Al2Ga2Lu in I4/mmm, #139, (001) in-plane biaxial strain of +2%
functional: r2SCAN
V/N: 18.7 Å³ per atom

TaAg3S3Te in R3m, #160
functional: PBEsol
V/N: 27.2 Å³ per atom

CaGe2O5 in P-1
functional: r2SCAN
V/N: 11.4 Å³ per atom
experimental value: volume 11.35 Å³/atom (diffraction)

Pd6RuZn in P4/mmm, #123
functional: MACE-MPA-0 (machine-learned potential)
V/N: 15.0 Å³ per atom

Ga3Al3Sb4As2 in P3m1, #156
functional: PBEsol
V/N: 26.8 Å³ per atom

HgSe in Pnma, #62
functional: rev-vdW-DF2
V/N: 27.1 Å³ per atom
experimental value: HgSe (F-43m): volume 28.15 Å³/atom (diffraction)

WNb5C3N3 in P3m1, #156, (10-10) in-plane biaxial strain of -2.25%
functional: PET-OMAD-S (machine-learned potential)
V/N: 10.5 Å³ per atom

RhIrCr6 in Pm-3, #200, (001) in-plane biaxial strain of -1%
functional: PBEsol
V/N: 11.9 Å³ per atom